Simulation summary

[HSE06] AlBP₂ in R3m: calculated band gap = 1.34 eV
[r²SCAN+rVV10] TaF2Cl2 in P2/c, at 4.5 GPa (remark: without LO-TO splitting): highest optical phonon frequency at Γ = 524 cm^-1
[WC] CrB-type ScSi in Cmcm, -3% uniaxial strain along [010]: electronic density of states near the Fermi level (within about 0.2 eV) = 0.533 states/eV per atom, mean magnitude of the group velocity on the Fermi surface = 4.209 10⁵ m/s
[BLYP] double perovskite Ba2ScTaO6 in Fm-3m: calculated band gap = 3.11 eV [measured: band gap 4.66 eV (powder, diffuse reflectance)]
[r²SCAN] TaSi₅C₆ in P3m1: wavenumber of the lowest-lying optical phonon at the Brillouin zone centre (negative if imaginary) = 41.19 cm^-1
[PET-MAD-S 1.6+D3(BJ) (machine-learned potential)] MgHg3Se4 in I-42m: elastic stiffness constant C44 = 20.17 GPa, isotropic Poisson ratio (VRH) = 0.377, vL (polycrystal) = 3.101 km/s, speed of sound (shear waves, polycrystal) = 1.379 km/s, θD^el = 151.9 K
[PBEsol] Zr2CoAl8 in P4/mmm: electron-phonon resistivity at 300 K = 14.3 μΩ cm
[LDA] Sr2AlTaO6 in P4/mmm: calculated band gap = 0.92 eV
[LDA] Pt2Cu in I4/mmm: mean atomic volume = 13.5 Å^3/atom
[PBEsol] MgCdZn2S4 in Amm2: me* = 0.19 m0
[MACE-MPA-0 (machine-learned potential)] MgIn5O8 in F-43m: isotropic Poisson ratio (VRH) = 0.310, vL (polycrystal) = 5.206 km/s, speed of sound (shear waves, polycrystal) = 2.734 km/s, θD^el = 379.0 K
[PBEsol] K₂ScBO₄ in I-4: elastic stiffness constant C13 = 57.26 GPa, elastic stiffness constant C33 = 82.07 GPa, elastic stiffness constant C44 = 4.94 GPa, isotropic Poisson ratio (VRH) = 0.405